| compound | space group | case | method | remark | result | measured |
|---|---|---|---|---|---|---|
| rhombohedral In$_{6}$AlSb$_{7}$ | R3m | - | GGA-PBEsol | - | lowest optical phonon frequency at Γ (imaginary shown as negative) 20.13 cm⁻¹; mean κ$_{lat}$ (T = 300 K) 8.793 W m⁻¹ K⁻¹; lattice thermal conductivity perpendicular to the c axis at 300 K 9.451 W m⁻¹ K⁻¹; κ$_{L}$ along the c axis at 300 K 7.478 W m⁻¹ K⁻¹; orientation-averaged phonon thermal conductivity at 300 K for isotopically pure material 8.843 W m⁻¹ K⁻¹ | - |
| CrC | Fm-3m | +0.8% biaxial strain in the (110) plane | SOGGA | - | lowest optical phonon frequency at Γ (imaginary shown as negative) 480.2 cm⁻¹ | - |
| monoclinic In$_{4}$SSe | C2/m | (001) in-plane biaxial strain of +2% | PET-OMAD-S (machine-learned potential) | - | lowest optical phonon frequency at Γ (imaginary shown as negative) 35.81 cm⁻¹ | - |
| monoclinic Mg$_{2}$BeS$_{3}$ | Cc | - | GGA-PBEsol | - | lowest optical phonon frequency at Γ (imaginary shown as negative) 92.09 cm⁻¹; mean electronic dielectric constant ε$_{∞}$ 4.599; long-wavelength refractive index n$_{∞}$ averaged over polarisation directions 2.145 | - |
| ZrRu3C | Pm-3m | - | GGA-PBEsol | - | lowest optical phonon frequency at Γ (imaginary shown as negative) 164.4 cm⁻¹; λ$_{e}$-ph 0.184; electronic mean free path at T = 300 K 21.19 nm | - |
| monoclinic KNaTl$_{2}$I$_{4}$ | P2/m | +1.5% uniaxial strain parallel to [100] | GGA-PBEsol | - | lowest optical phonon frequency at Γ (imaginary shown as negative) 20.58 cm⁻¹; mean electronic dielectric constant ε$_{∞}$ 4.379; long-wavelength refractive index n$_{∞}$ averaged over polarisation directions 2.093 | - |
| orthorhombic YAgSSe | Cmm2 | - | r²SCAN | - | lowest optical phonon frequency at Γ (imaginary shown as negative) 34.59 cm⁻¹ | - |
| tetragonal ScHfCu$_{4}$ | P4/mmm | - | HSE | - | lowest optical phonon frequency at Γ (imaginary shown as negative) 86.79 cm⁻¹ | - |
| tetragonal Hg$_{3}$Zn$_{2}$Te$_{5}$ | I$\bar{4}$m2 | - | r²SCAN | doubtful: two programs disagree under PBEsol | lowest optical phonon frequency at Γ (imaginary shown as negative) 16.56 cm⁻¹ | - |
| tetragonal Sr$_{2}$CaRuS$_{6}$ | I4/m | - | GGA-PBEsol | - | lowest optical phonon frequency at Γ (imaginary shown as negative) -75.42 cm⁻¹ | - |
| 15R-ZnS | R3m | - | GGA-PBEsol | - | lowest optical phonon frequency at Γ (imaginary shown as negative) 48.22 cm⁻¹; mean κ$_{lat}$ (T = 300 K) 35.14 W m⁻¹ K⁻¹; lattice thermal conductivity perpendicular to the c axis at 300 K 35.88 W m⁻¹ K⁻¹; orientation-averaged phonon thermal conductivity at 300 K for isotopically pure material 39.84 W m⁻¹ K⁻¹ | ZnS (F-43m): thermal conductivity = 18.6 W/(m K) (polycrystal, 99.99% dense, 300 K, steady-state longitudinal heat flow); ZnS (wurtzite, P63mc): thermal conductivity = 27 W/(m K) (in the basal plane) |
| 3R-AgAlO$_{2}$ | - | (10$\bar{1}$0) in-plane biaxial strain of +1.6% | r²SCAN | - | lowest optical phonon frequency at Γ (imaginary shown as negative) 97.65 cm⁻¹; mean electronic dielectric constant ε$_{∞}$ 5.356; long-wavelength refractive index n$_{∞}$ averaged over polarisation directions 2.314 | - |
| orthorhombic CdHg$_{3}$STe$_{3}$ | Amm2 | +1.6% equibiaxial strain in (001), other strain components zero | GGA-PBEsol | - | lowest optical phonon frequency at Γ (imaginary shown as negative) 18.50 cm⁻¹ | - |
| Ba2GaO4 | I4/mmm | - | SevenNet-0 (machine-learned potential) | - | lowest optical phonon frequency at Γ (imaginary shown as negative) 87.13 cm⁻¹ | - |
| Zr2Rh3Si | R-3m | - | PET-OMat-S (machine-learned potential) | - | lowest optical phonon frequency at Γ (imaginary shown as negative) -29.57 cm⁻¹ | - |
| orthorhombic RuIrO$_{4}$ | Cmmm | - | GGA-PBEsol | - | lowest optical phonon frequency at Γ (imaginary shown as negative) 189.4 cm⁻¹; λ$_{e}$-ph 0.194; electronic mean free path at T = 300 K 12.74 nm | - |
| tetragonal CoSb$_{2}$ | I4/mcm | - | GGA-PBEsol | - | lowest optical phonon frequency at Γ (imaginary shown as negative) 73.96 cm⁻¹ | - |
| stannite Cu$_{2}$ZnGeSe$_{4}$ | - | - | GGA-PBEsol | - | lowest optical phonon frequency at Γ (imaginary shown as negative) 59.40 cm⁻¹ | - |
| tetragonal IrNiSi | P4$_{2}$/mmc | - | GGA-PBEsol | - | lowest optical phonon frequency at Γ (imaginary shown as negative) 128.9 cm⁻¹; phonon-induced electrical resistivity parallel to the basal plane at 300 K 5.615 μΩ-cm; c-axis ρ$_{e}$-ph at 300 K 8.268 μΩ-cm; λ$_{e}$-ph 0.201; electronic mean free path at T = 300 K 17.66 nm | - |
| cubic FeNbF$_{6}$ | Fm$\bar{3}$m | +1% equibiaxial strain in (001), other strain components zero | GGA-PBEsol | - | lowest optical phonon frequency at Γ (imaginary shown as negative) 55.85 cm⁻¹ | - |
| K2NiF4-type Rb2MgF4 | I4/mmm | +1% uniaxial strain along [100] | MACE-MPA-0 (machine-learned potential) | - | lowest optical phonon frequency at Γ (imaginary shown as negative) 75.04 cm⁻¹ | - |
| tetragonal RuCuAl$_{4}$ | P4/mcc | - | GGA-PBEsol | - | lowest optical phonon frequency at Γ (imaginary shown as negative) 92.56 cm⁻¹ | - |
| Cd2Si | Fm-3m | - | vdW-DF2 | - | lowest optical phonon frequency at Γ (imaginary shown as negative) 81.04 cm⁻¹ | - |
| rhombohedral Hf$_{2}$AlC | R3m | - | SevenNet-0 (machine-learned potential) | - | lowest optical phonon frequency at Γ (imaginary shown as negative) 120.3 cm⁻¹ | - |
| trigonal ZnH$_{2}$CdO$_{2}$Cl$_{2}$ | P3m1 | - | r²SCAN | - | lowest optical phonon frequency at Γ (imaginary shown as negative) 30.72 cm⁻¹; mean electronic dielectric constant ε$_{∞}$ 3.352; long-wavelength refractive index n$_{∞}$ averaged over polarisation directions 1.831; optical birefringence (extraordinary minus ordinary) -0.085 | - |
| Co2Pt2CuAl | P4mm | - | MACE-MPA-0 (machine-learned potential) | - | lowest optical phonon frequency at Γ (imaginary shown as negative) 69.11 cm⁻¹ | - |
| orthorhombic MgTiCu$_{4}$ | Cmmm | at the lattice parameters of MgTiAu$_{4}$ | HSE | - | lowest optical phonon frequency at Γ (imaginary shown as negative) 37.71 cm⁻¹ | - |
| orthorhombic Ta$_{3}$WCo$_{2}$ | Fmm2 | +1.5% equibiaxial strain in (001), other strain components zero | MACE-MPA-0 (machine-learned potential) | - | lowest optical phonon frequency at Γ (imaginary shown as negative) 67.05 cm⁻¹ | - |
| tetragonal InGa$_{2}$AlSb$_{4}$ | P$\bar{4}$2m | (001) in-plane biaxial strain of +1% | r²SCAN | - | lowest optical phonon frequency at Γ (imaginary shown as negative) 49.64 cm⁻¹ | - |
| rhombohedral RbGeP | R3m | - | LDA | - | lowest optical phonon frequency at Γ (imaginary shown as negative) 79.11 cm⁻¹ | - |
| L21 NbRu$_{2}$Al | - | +1.5% equibiaxial strain in (001), other strain components zero | rev-vdW-DF2 | - | lowest optical phonon frequency at Γ (imaginary shown as negative) 184.8 cm⁻¹ | - |
| hexagonal MoN | P6$_{3}$/mmc | - | PET-OMAD-S (machine-learned potential) | - | lowest optical phonon frequency at Γ (imaginary shown as negative) 116.8 cm⁻¹ | - |